DFT results

NbWMo (P3m1, #156) by PET-OMat-S (machine-learned potential) → mean atomic volume 17 Å³/atom
Na<sub>6</sub>S<sub>5</sub>O (P31m, #157), -0.5% biaxial strain in the (0001) plane by PBEsol → mean atomic volume 21 Å³/atom
Cs<sub>3</sub>AlF<sub>6</sub> (Fm-3m, #225) by PBE → mean atomic volume 21 Å³/atom; vs experiment: volume = 20.26 Å³/atom (diffraction)
WMoN<sub>2</sub> (P-6m2, #187), +2% biaxial strain in the (0001) plane by PBE → mean atomic volume 11 Å³/atom
Ti<sub>2</sub>GaSi (P6<sub>3</sub>/mmc, #194) by PET-OMAD-S (machine-learned potential) → mean atomic volume 16 Å³/atom
corundum-type V2O3 (R-3c) by PBE → mean atomic volume 10 Å³/atom; vs experiment: volume = 9.88 Å³/atom (diffraction)
CoCr<sub>2</sub>O<sub>4</sub> (F-43m, #216) by PBE → mean atomic volume 11 Å³/atom; vs experiment: CoCr2O4 (Fd-3m): volume = 10.34 Å³/atom (diffraction)
NaCl by SevenNet-l3i5 (machine-learned potential) → mean atomic volume 23 Å³/atom; vs experiment: volume = 21.99 Å³/atom (293 K, diffraction)
Mg<sub>3</sub>ZnO<sub>4</sub> (Pm-3m, #221), -1.2% uniaxial strain along [111] by PET-MAD-S 1.6 (machine-learned potential) → mean atomic volume 9 Å³/atom
PtSi<sub>2</sub>C<sub>2</sub>Sn (Imm2, #44), +1% uniaxial strain along [100] by PET-OMat-S (machine-learned potential) → mean atomic volume 14 Å³/atom
GeSi<sub>5</sub> (I-4m2, #119), -2.25% biaxial strain in the (001) plane by LDA → mean atomic volume 20 Å³/atom
HgBr (I4/mmm, #139) by PET-OMAD-S+D3(BJ) (machine-learned potential) → mean atomic volume 28 Å³/atom; vs experiment: volume = 30.00 Å³/atom (diffraction)
CoFeNi<sub>2</sub> (P4mm, #99), -2% uniaxial strain along [001] by PBE → mean atomic volume 11 Å³/atom
Ca4PSbO (Cmcm), Amm2 order with 78% unlike pairs by PBEsol → mean atomic volume 23 Å³/atom
Ga2Al3P5 (I-4m2) by GFN1-xTB (tight binding) → mean atomic volume 22 Å³/atom
CaSrTi<sub>2</sub>O<sub>6</sub> (Fm-3m, #225) by PBEsol → mean atomic volume 12 Å³/atom